Simulation summary

Calculations on BiVTe$_{4}$ (P-6m2) with PBE+D3(BJ) yield an electronic density of states near the Fermi level (within about 0.2 eV) of 0.582 states/eV per atom, a degree of spin polarisation around E$_{F}$ of -25.32 % and a largest atomic spin magnetic moment of 0.878 Bohr magnetons. Calculations on Ti$_{2}$CO (P-6m2) with PBEsol+U yield an electronic density of states near the Fermi level (within about 0.2 eV) of 0.306 states/eV per atom and a mean carrier speed at the Fermi energy of 3.200 10⁵ m/s. Calculations on C38-type MnAlGe with GGA-PBE yield an electronic density of states near the Fermi level (within about 0.2 eV) of 0.472 states/eV per atom, a degree of spin polarisation around E$_{F}$ of -18.75 % and a largest atomic spin magnetic moment of 2.034 Bohr magnetons. Experimentally, MnAlGe (P4/nmm) has an ordered moment of 1.4 μB (powder, for Mn, neutron diffraction). With revTPSS, we obtain for TiMo3 (R-3m) an electronic density of states near the Fermi level (within about 0.2 eV) of 0.780 states/eV per atom and a mean carrier speed at the Fermi energy of 5.411 10⁵ m/s. With r2SCAN meta-GGA, we obtain for α-Ti an electronic density of states near the Fermi level (within about 0.2 eV) of 0.876 states/eV per atom and a mean carrier speed at the Fermi energy of 3.230 10⁵ m/s. With DFT-LDA, we obtain for 3R-TaS$_{2}$ an electronic density of states near the Fermi level (within about 0.2 eV) of 0.729 states/eV per atom and a mean carrier speed at the Fermi energy of 2.871 10⁵ m/s. Calculations on NaZnSn (P6$_{3}$/mmc) with GGA-PBE yield an electronic density of states near the Fermi level (within about 0.2 eV) of 0.320 states/eV per atom. Calculations on NaSb (P4/mmm) with r2SCAN meta-GGA yield an electronic density of states near the Fermi level (within about 0.2 eV) of 0.292 states/eV per atom and a mean carrier speed at the Fermi energy of 12.04 10⁵ m/s. With GFN1-xTB (tight binding), we obtain for SiC (I-4m2) (+2% biaxial strain in the (001) plane, other dimensions held) an electronic density of states near the Fermi level (within about 0.2 eV) of 0.327 states/eV per atom, a strain energy E$_{s}$ of 8.780 meV atom⁻¹ and an average in-plane stress (tensile positive) of 5.792 GPa. With r2SCAN meta-GGA, we obtain for BiFeO$_{3}$ (R3c) ((10-10) in-plane biaxial strain of +1%) an electronic density of states near the Fermi level (within about 0.2 eV) of 0.368 states/eV per atom, a degree of spin polarisation around E$_{F}$ of -44.20 % and a largest atomic spin magnetic moment of 3.453 Bohr magnetons. As measured, unstrained BiFeO3 (R3c) has an ordered moment of 3.75 μB (for Fe). With RPBE, we obtain for HfNbTi$_{2}$Si$_{4}$ (Pmmm) an electronic density of states near the Fermi level (within about 0.2 eV) of 0.567 states/eV per atom. With r2SCAN+SOC, we obtain for TiMoTe$_{4}$ (P-6m2) ((0001) in-plane biaxial strain of +2.4%) an electronic density of states near the Fermi level (within about 0.2 eV) of 0.263 states/eV per atom. Calculations on Li$_{2}$NiIn (F-43m) ((111) in-plane biaxial strain of -1.2%) with GGA-PBE yield an electronic density of states near the Fermi level (within about 0.2 eV) of 0.450 states/eV per atom and a mean carrier speed at the Fermi energy of 6.988 10⁵ m/s. Calculations on HfTiN (Cmmm) ((001)-plane biaxial strain: +3%, cell clamped out of plane) with LAK yield an electronic density of states near the Fermi level (within about 0.2 eV) of 0.433 states/eV per atom. With r2SCAN meta-GGA, we obtain for Sr2RhO4 (I4/mmm) an electronic density of states near the Fermi level (within about 0.2 eV) of 0.323 states/eV per atom, a degree of spin polarisation around E$_{F}$ of -87.19 % and a largest atomic spin magnetic moment of 0.739 Bohr magnetons. Calculations on Sn$_{2}$CGe (R3m) with GGA-PBE yield an electronic density of states near the Fermi level (within about 0.2 eV) of 0.192 states/eV per atom and a mean carrier speed at the Fermi energy of 4.319 10⁵ m/s. With GGA-PBE, we obtain for Au$_{3}$PdSn$_{4}$ (P2/m) (uniaxial strain ε = +2% along [100]) an electronic density of states near the Fermi level (within about 0.2 eV) of 0.337 states/eV per atom, a strain energy E$_{s}$ of 2.554 meV atom⁻¹ and a uniaxial stress (tension positive) of 1.753 GPa. Calculations on Au4GaPb (R3) with PBE+D3(BJ) yield an electronic density of states near the Fermi level (within about 0.2 eV) of 0.362 states/eV per atom. With GGA-PBE, we obtain for TiCoCu$_{2}$ (Pmmm) (uniaxial strain ∥ [100]: +1.5%, transverse dimensions constant) an electronic density of states near the Fermi level (within about 0.2 eV) of 0.649 states/eV per atom, a mean carrier speed at the Fermi energy of 3.058 10⁵ m/s, a degree of spin polarisation around E$_{F}$ of -19.96 %, a largest atomic spin magnetic moment of 0.611 Bohr magnetons, a strain energy E$_{s}$ of 1.862 meV atom⁻¹ and a uniaxial stress (tension positive) of 3.182 GPa. Calculations on RuCoSi$_{4}$ (R-3m) (at 1.5 gigapascals) with r2SCAN meta-GGA yield an electronic density of states near the Fermi level (within about 0.2 eV) of 0.282 states/eV per atom. Calculations on ZrCd$_{3}$ (Pm-3m) with GGA-PBE yield an electronic density of states near the Fermi level (within about 0.2 eV) of 0.826 states/eV per atom and a mean carrier speed at the Fermi energy of 3.896 10⁵ m/s. With LDA (VWN), we obtain for WAl$_{3}$N$_{4}$ (P-6m2) (using the WMo$_{3}$N$_{4}$ cell parameters) an electronic density of states near the Fermi level (within about 0.2 eV) of 0.399 states/eV per atom. With GGA-PBE, we obtain for In2AlN2Sb (I-4m2) (remark: doubtful) an electronic density of states near the Fermi level (within about 0.2 eV) of 0.308 states/eV per atom. With GGA-PBE, we obtain for IrCoAl$_{2}$ (Fm-3m) (uniaxial strain ε = +2% along [111]) an electronic density of states near the Fermi level (within about 0.2 eV) of 0.396 states/eV per atom and a mean carrier speed at the Fermi energy of 3.521 10⁵ m/s. With r2SCAN meta-GGA, we obtain for α-TiO (C2/m) an electronic density of states near the Fermi level (within about 0.2 eV) of 0.355 states/eV per atom. With GGA-PBE, we obtain for BaCuPbO$_{4}$ (I4mm) an electronic density of states near the Fermi level (within about 0.2 eV) of 0.376 states/eV per atom. Calculations on PtSSe (C2/m) (uniaxial strain ε = -1.5% along [001]) with PBE+D3(BJ) (remark: doubtful) yield an electronic density of states near the Fermi level (within about 0.2 eV) of 0.130 states/eV per atom. Calculations on NiFe (Pm-3m) with GGA-PBE yield an electronic density of states near the Fermi level (within about 0.2 eV) of 1.573 states/eV per atom, a degree of spin polarisation around E$_{F}$ of -80.68 % and a largest atomic spin magnetic moment of 2.791 Bohr magnetons. As measured, Fe0.5Ni0.5 (alloy, Fm-3m) has an ordered moment of 2.6 μB (for Fe, neutron diffraction and magnetometry). Calculations on HfNbNi6 (P-6m2) (on the lattice of HfZrNi6) with GGA-PBE yield an electronic density of states near the Fermi level (within about 0.2 eV) of 0.631 states/eV per atom. Calculations on δ′-Ti2N (I41/amd) (+3% biaxial strain in the (001) plane) with r2SCAN+rVV10 yield an electronic density of states near the Fermi level (within about 0.2 eV) of 0.515 states/eV per atom. Calculations on Mn$_{5}$FeSn$_{2}$ (Amm2) ((010) in-plane biaxial strain of -2.4%) with DFT-LDA yield an electronic density of states near the Fermi level (within about 0.2 eV) of 1.013 states/eV per atom, a degree of spin polarisation around E$_{F}$ of 2.18 % and a largest atomic spin magnetic moment of 1.924 Bohr magnetons. With r2SCAN meta-GGA, we obtain for AuAg$_{2}$In$_{2}$ (Aea2) an electronic density of states near the Fermi level (within about 0.2 eV) of 0.401 states/eV per atom.